First-principles data

Li2AgBiCl6 (R3, #146) was studied in GGA-PBEsol, where its V/N equals 22 Å3/atom.
HgP2 (Pna2_1, #33) was studied in GGA-PBEsol, where its V/N equals 23 Å3/atom.
Within MACE-MPA-0 (machine-learned potential), CuAu2AsSe4 (I-42m, #121) is found to have a V/N of 25 Å3/atom.
Within GGA-PBEsol, Zr3Rh2PdAl3 (P-62m, #189) is found to have a V/N of 17 Å3/atom.
Within r²SCAN, SnZrCl6 (R-3, #148) (+1.6% uniaxial deformation along [0001]) is found to have a V/N of 28 Å3/atom.
Within vdW-DF3-opt1, Ba3Y (P-6m2, #187) is found to have a V/N of 46 Å3/atom.
Within PBEsol+D3, Sr2SnO4 (Pbam) is found to have a V/N of 15 Å3/atom.
Within r2SCAN0, In2GaBP3Sb (Amm2) is found to have a V/N of 22 Å3/atom.
ilmenite-type MgSnO3 was studied in r²SCAN, where its V/N equals 11 Å3/atom.
Within HISS, Ca2SnO4 (Pbam, #55) (+1.5% equibiaxial strain in (001)) is found to have a V/N of 13 Å3/atom. In experiments on unstrained Ca2SnO4 (Pbam), the volume is 13.02 Å³/atom (diffraction).
Ti2NbAl9 (Fmmm, #69) was studied in HSE, where its V/N equals 16 Å3/atom.
Within r2SCAN+D3(BJ), In2Te2BrI (Cm, #8) is found to have a V/N of 38 Å3/atom.
Within GGA-PBEsol, rhombohedral LaGaO3 (R-3c, #167) (+1.2% uniaxial deformation along [1-100]) is found to have a V/N of 12 Å3/atom. Experimentally, unstrained LaGaO3 (R-3c) has a volume of 11.91 Å³/atom (diffraction).
CoPS (Pmn2_1, #31) (+1% uniaxial deformation along [100]) was studied in optB88-vdW, where its V/N equals 14 Å3/atom.
Within HISS, GeSnSe2 (C2/m, #12) is found to have a V/N of 25 Å3/atom.
Within GFN1-xTB (tight binding), zinc-blende GaP (F-43m) is found to have a V/N of 23 Å3/atom. Experiment gives it a volume of 20.24 Å³/atom (diffraction).
Within WC, LaZrBiO6 (P312, #149) is found to have a V/N of 15 Å3/atom.
Ni2AgSb (Fm-3m, #225) was studied in BEEF-vdW, where its V/N equals 15 Å3/atom.
TaTiMo2P4 (Amm2, #38) was studied in HSE, where its V/N equals 15 Å3/atom.
Within BEEF-vdW, Ni2CuIn (I-4m2, #119) is found to have a V/N of 14 Å3/atom.
MgCN2 (I-42d, #122) was studied in optB88-vdW, where its V/N equals 14 Å3/atom.
Within r2SCAN+D3(BJ)-ATM, KAlSnO4 (I-4, #82) is found to have a V/N of 17 Å3/atom.
Ag2HgSiS3Se (Cm, #8) was studied in PBEsol+D3, where its V/N equals 22 Å3/atom.
Zr2TaC3 (P-3m1, #164) was studied in rev-vdW-DF2, where its V/N equals 12 Å3/atom.